Simulation summary

formula; space group; case; functional; remark; result; experimental value
yttrium tungsten copper oxide YW₄Cu₃O₁₂; Im-3; -; DFT (PBEsol); -; lowest optical phonon at the zone centre (negative if imaginary) 35.91 cm⁻¹; -
rubidium indium arsenide RbInAs; C2/m; -; r2SCAN meta-GGA; without LO-TO splitting; top optical phonon 186 cm-1; -
W4Mn3; R-3m; -; r2SCAN meta-GGA; doubtful; volume 14.9 Å³/atom; -
Pb7SSe5Te; R3m; -; DFT (PBEsol); -; volume 28.7 Å³/atom; -
chalcopyrite CdSnP₂; I-42d; +5.4% shear, axes [110] and [001]; r2SCAN meta-GGA; -; "hole mass (harmonic mean over directions) 0.157 m_e; energy relative to the unstrained cell 10.08 meV/atom; shear stress 2.338 GPa"; -
AgAuZnSiTe₄; I-4; -; HSE06 hybrid DFT; -; energy of formation -0.23 eV/atom; -
lanthanum copper oxide La₂Cu₂O₅; Pbam; -1.2% isotropic strain within the (001) plane; DFT-LDA; -; density of states within about 0.4 eV of the Fermi level 0.241 states/eV per atom; -
mercury gallium chloride HgGaCl₄; P-1; uniaxially strained by +2.4% along [100]; rev-vdW-DF2; -; calculated smallest direct gap 2.717 eV; -
zirconium platinum silicide ZrPtSi; Pnma; uniaxially strained by +2% along [001]; PET-OMat-S+D3(BJ) (machine-learned potential); -; "energy relative to the unstrained cell 5.655 meV/atom; uniaxial stress, positive in tension 5.561 GPa"; -
intermetallic PtNi₄; I4/m; +1.6% isotropic strain within the (001) plane; MACE-MPA-0 (machine-learned potential); -; volume 12.1 Å³/atom; -
Ni; Fm-3m; +1.5% uniaxial strain along [111], other dimensions held; r2SCAN meta-GGA; -; "mean distance to the nearest neighbour 2.459 Å; shortest distance from Ni to its first shell of neighbours 2.459 Å; longest distance from Ni to its first shell of neighbours 2.484 Å"; -
joséite-B (Bi₄Te₂S); -; -; rVV10; -; energy of formation -0.23 eV/atom; -
manganese boride MnB₄; Immm; spin spiral with a rotation angle of 120°; HSE06 hybrid DFT; -; "density of states within about 0.4 eV of the Fermi level 0.044 states/eV per atom; largest spin moment on one atom 0.856 μB"; -
Rb2HgF6; Fm-3m; -; LDA (VWN); -; calculated band gap 0.00 eV; -
Na₂InBO₄; I-4; -; DFT (PBEsol); -; "elastic constant C33 80.93 GPa; elastic constant C44 59.34 GPa; Poisson's ratio (Hill average) 0.331; longitudinal speed of sound in a polycrystal 5.633 km/s; transverse speed of sound in a polycrystal 2.830 km/s; elastic Debye temperature 414.1 K"; -
Zn2GeO4; I-42d; -; SG4; -; volume 12.1 Å³/atom; Zn2GeO4 (R-3): volume = 13.41 Å³/atom (diffraction)